First-principles data

Li3PtGe2 (No. 164)
functional: r²SCAN
calculated bandgap energy: 0.00 eV

Cu4AlSi (No. 12), (11-2) facet
functional: r²SCAN
specific surface energy: 0.91 J m⁻²

α-quartz GeO2 (No. 152)
functional: B3LYP
atomic volume: 14.6 Å^3/atom
lab value: volume = 13.54 Å³/atom (298 K, diffraction)

GeSbTe3 (R3m)
functional: the Boltzmann equation for a metal (on r2SCAN's electron-phonon coupling, with PBEsol's spin-orbit correction)
remark: relaxed again to a c axis 6% longer than its try's
electronic mean free path ℓ at room temperature from r²SCAN, with any spin–orbit coupling correction included: 4.3 nm
r2SCAN electron-phonon resistivity at room temperature, SOC-corrected where applicable: 59.83 uOhm cm

TiTaNb2C2N2 (No. 166)
functional: r²SCAN
ΔE_f: -1.02 eV/atom

La2ScAlO6 (No. 14)
functional: MPB, on r2SCAN with the gap of HSE06
lower wavelength bound of a waveguide's anomalous-dispersion regime: 545 nm

Li7MgTe2 (No. 160)
functional: r2SCAN+rVV10
bulk modulus B_0: 22 GPa

Sn4Sb2Te (No. 166)
functional: r²SCAN
ρ_calc: 6.60 g/cm3
energy above the lowest-energy combination of other phases: 39 meV/atom
N(E_F): 0.20 per eV per atom

pyrite-type MgTe2
functional: HSE06
calculated bandgap energy: 1.89 eV

HfO2 (Pnma)
functional: PBE0
net magnetization: 0.00 μB per atom

La5AuTe4 (No. 139)
functional: r²SCAN
ΔE_f: -1.62 eV/atom

Mg6GeAsN2 (No. 225)
functional: r²SCAN
G-modulus: 52 GPa
modulus of elasticity: 132 GPa